Simulation summary

[PBEsol] ordered InAs0.5Sb0.5(11-20) [P3m1, #156], d_slab = 8.9 Å: calculated band gap = 0.96 eV; vs measured: InAs0.5Sb0.5 (alloy, zinc blende, F-43m): band gap 0.11 eV (film, 5 K, magneto-infrared transmission)
[PBEsol] HfZrO4 [P21], neutral Hf vacancy, 24-atom cell: net spin moment of the cell = 3.997 μB, largest spin moment on one atom = 0.627 μB